Computed values

compound; symmetry; case; theory; remark; result; measured
(001) Mg2GeO4 surface; Fddd; film 13.5 angstroms in thickness; HISS; -; theoretical smallest direct gap 5.654 eV; Mg2GeO4 (spinel, Fd-3m): optical gap 5.1 eV (film, spectroscopic ellipsometry)
Sb4Se3Te3; Cm; -; LDA; -; theoretical gap between filled and empty levels 0.087 eV; -
Y3Fe2B2N3; I4/mmm; -; PBEsol; -; bulk modulus 198 GPa; -
Y5Ni2As; Fmmm; neutral yttrium interstitial (Y_i), 32-atom supercell; HISS; -; density of states within about 0.4 eV of the Fermi level 0.594 states/eV per atom; -
Ga3Al2P2As3; Cm; -; HSEsol; -; "theoretical widest gap near the Fermi level 2.009 eV; theoretical gap between filled and empty levels 2.009 eV"; -
cubic Laves phase ScCo2; -; neutral vacant scandium site (Vac_Sc), Sc-rich case, periodic cell with 24 atoms; r2SCAN; -; formation energy 2.27 eV; -
MgGa2; P63/mmc; -; r2SCAN+SOC; -; density of states within about 0.2 eV of the Fermi level 0.228 states/eV per atom; -
Rh2Si; Pnma; -; r2SCAN; -; "lattice constant a 5.472 Å; lattice constant b 3.920 Å; lattice constant c 7.351 Å"; a = 5.41, b = 3.93, c = 7.38 Å (X-ray diffraction, on the paper's own axes)
TiNbRu2; P4/mmm; neutral Ti-on-Nb antisite, 32-atom cell, from the pure elements; PBEsol; -; formation energy -1.14 eV; -
(11-20) TiMoC surface; R3m; film 6.0 angstroms in thickness; r2SCAN+SOC; -; work function 3.35 eV; -
Sr2Cu2SSeF2; P4mm; neutral F vacancy, 32-atom cell, from the pure elements; SevenNet-0+D3(BJ) (machine-learned potential); -; formation energy 5.32 eV; -
MAX-phase Cr2AlC; -; tantalum atom occupying a chromium lattice site (Ta_Cr), 1/16 substitution; r2SCAN; doubtful; "density of states within about 0.4 eV of the Fermi level 0.539 states/eV per atom; spin polarisation near the Fermi level 9.12 %; net spin moment of the cell 12.85 μB; largest spin moment on one atom 1.513 μB"; -
GaSiO3; P-31m; -; PBEsol+D3; doubtful: it includes the strain energy of another functional's geometry; formation energy -2.34 eV per atom; -
Hg2TeBr3; P21/c; neutral tellurium-on-mercury antisite defect (Te_Hg) (4-fold site), 24-atom host supercell, chemical potentials taken from the elemental phases; N12; doubtful: it includes the strain energy of another functional's geometry; formation energy 1.17 eV; -
(010) BaAgBiTe3 surface; P21/m; film 6.8 angstroms in thickness; HISS; -; ionization energy 5.03 eV; -
ZrZn3; Pm-3m; tungsten atom occupying a zirconium lattice site (W_Zr), 1/8 substitution; optB88-vdW; -; density of states within about 0.4 eV of the Fermi level 0.589 states/eV per atom; -
(100) V2HfMoO8 surface; Cmm2; film 9.8 angstroms in thickness; v2-sregTM; -; "density of states within about 0.2 eV of the Fermi level 0.207 states/eV per atom; spin polarisation near the Fermi level 78.19 %; largest spin moment on one atom 1.727 μB"; -
Ti5Cu2Ni; I4/mmm; -; mBEEF; doubtful: the cell and its end members may not have kept one structure; energy of mixing from Ti5Ni3 and Ti5Cu3 in the Im-3m structure 4.873 meV/atom; -
Sr3Co2O4Cl2; I4/mmm; -; r2SCAN; -; formation energy -2.27 eV per atom; -
CoPt2Ni3; P-3m1; (10-10) surface, 9.1 Å film; HSE06; -; "density of states within about 0.2 eV of the Fermi level 0.258 states/eV per atom; spin polarisation near the Fermi level 6.83 %"; -
ZrNb2Si2C5; P3m1; phosphorus atom occupying a carbon lattice site (P_C) (next to 3 Nb and 1 Si), 1/20 substitution; HSE06; -; density of states within about 0.4 eV of the Fermi level 0.181 states/eV per atom; -
Ba2NH; P-3m1; -; MS1; -; volume 23.1 Å³ per atom; Ba2NH (R-3m): volume 23.97 Å³/atom (293 K, diffraction)
CoCu3Al4; P4/mmm; (110) surface, 6.2 Å film; HSE06; -; "density of states within about 0.2 eV of the Fermi level 0.216 states/eV per atom; spin polarisation near the Fermi level 0.55 %; largest spin moment on one atom 1.658 μB"; -
ZrTi4N2; R-3m; neutral vacant titanium site (Vac_Ti) (site 1 of 2), 28-atom host supercell, chemical potentials taken from the elemental phases; r2SCAN; -; formation energy 3.03 eV; -